Computed values

When Mg2Cr3O8 (P63mc) is calculated with HSE, the calculated bandgap is 2.09 eV.
We ran r²SCAN on NaBiTi₂O₆ (R3, #146) and found that its mass density is 5.99 g/cm³, its energy above the convex hull of competing phases is 12 meV/atom and its cohesive energy per atom is 5.62 eV per atom. Experiment gives Na0.5Bi0.5TiO3 (alloy, rhombohedral perovskite, R3c) a density of 6.01 g/cm³ (ceramic, X-ray density, powder XRD Rietveld).
We ran r²SCAN on Mn2RhC (P63/mmc) and found that its net magnetization is 0.00 μB/atom.
When GaSiO₃ (P1, #1) is calculated with r²SCAN, the compression modulus is 33 GPa.
When Fe₄Al₃ (I4/mmm, #139) is calculated with r²SCAN, the ΔEf is -0.20 eV per atom.
When perovskite CaRhO3 (Pnma) is calculated with r²SCAN, the compression modulus is 185 GPa.
When Ba2YNbO6 (Fm-3m) is calculated with r²SCAN, the rigidity modulus is 85 GPa and the tensile modulus is 214 GPa. In experiments on it, the Young's modulus is 217 GPa (nanoindentation).
When LaAsTe3 (Pna21) is calculated with r²SCAN, the compression modulus is 35 GPa.